How well do first-principles methods describe YMn6Ge6 (P6/mmm)?

Lattice constant c. Experiment gives 8.153 Å. Calculations give 8.184 Å with DFT-r2SCAN and 8.131 Å with DFT-PBE.

Lattice constant a. Measurements give 5.233 Å. Calculations give 5.164 Å with DFT-r2SCAN and 5.173 Å with DFT-PBE.